Simulation summary

HSE06 predicts that rhombohedral Pt4GeTe5 in R-3m, rhombohedral has a calculated band gap of 0.00 eV.
PBEsol predicts that trigonal ordered HgS0.75Se0.25 in P3m1, trigonal has a calculated band gap of 0.00 eV.
HSE06 gives hexagonal V4ZnC2As in P-6m2, hexagonal a calculated band gap of 0.00 eV.
HSE06 predicts that trigonal ordered Ta0.5Nb0.5WCo4 in P3m1, trigonal ([1-100] axis strained uniaxially by -1.5%) has a calculated band gap of 0.00 eV.
HSE06 gives rhombohedral Pt (platinum) in R-3m, rhombohedral (+1% equibiaxial strain in (0001)) a calculated band gap of 0.00 eV. In the lab, unstrained Pt (Fm-3m) shows a band gap of 0 eV (a metal, no gap).
HSE06 gives rhombohedral Sc4AuAg2In in R-3m, rhombohedral a calculated band gap of 0.00 eV.
HSE06 gives TiAl3-type Pd3In in I4/mmm (+3.6% shear strain between [100] and [001]) a calculated band gap of 0.00 eV.
PBEsol gives monoclinic Bi2YS4Cl in C2/m, monoclinic (P = 1.5 GPa) a calculated band gap of 1.50 eV.
HSE06 gives hexagonal Cu2Ag in P63/mmc, hexagonal a calculated band gap of 0.00 eV.
PBEsol predicts that tetragonal WNi8 in I4/mmm, tetragonal ([100] axis strained uniaxially by +1.2%) has a calculated band gap of 0.00 eV.
OFR2 gives monoclinic NbPd2CoSi4 in Pm, monoclinic a calculated band gap of 0.00 eV.
LDA gives monoclinic Mn3AsCl2Br in Pm, monoclinic (-1.5% equibiaxial strain in (010)) a calculated band gap of 0.00 eV.
PBEsol predicts that trigonal Au5In2Bi2 in P-3m1, trigonal has a calculated band gap of 0.00 eV.
HSE06 gives monoclinic MoAu5 in P2/m, monoclinic (+1.6% equibiaxial strain in (001)) a calculated band gap of 0.00 eV.
PBEsol predicts that CaZrN2 in I41/amd has a calculated band gap of 0.00 eV.
OFR2 gives monoclinic Ru4CoIr7 in C2, monoclinic a calculated band gap of 0.00 eV.
WC gives cubic Ni2GeO4 (nickel orthogermanate) in Fd-3m, cubic (P = 5 GPa) a calculated band gap of 0.65 eV.
r2SCAN gives Pb2YNbO6 in C2/m (on the lattice of Pb2LaNbO6) a calculated band gap of 2.87 eV.
HSE06 gives monoclinic ordered Y2Se0.5Te2.5 in C2/m, monoclinic (+1.2% equibiaxial strain in (010)) a calculated band gap of 0.36 eV.
N12 gives hexagonal TiSe2 (titanium(IV) selenide) in P63mc, hexagonal (-0.8% equibiaxial strain in (0001)) a calculated band gap of 0.00 eV. Experimentally, unstrained TiSe2 (1T, normal (undistorted) phase, P-3m1) has a band gap of 0.08 eV (single crystal, ARPES).
HSE06 gives cubic Mn3Sn in Fm-3m, cubic ([001] axis strained uniaxially by -4.5%) (remark: not the ground state) a calculated band gap of 0.00 eV. When unstrained Mn3Sn (P63/mmc) is measured, the band gap is 0 eV (a metal, no gap).
r2SCAN predicts that monoclinic ordered KInS1.5Te0.5 in C2, monoclinic (-1% equibiaxial strain in (010)) has a calculated band gap of 2.28 eV.
MGGAC predicts that tetragonal CHN has a calculated band gap of 7.68 eV.
HSE06 predicts that CuCd2ScTe4 in Aem2 has a calculated band gap of 1.87 eV.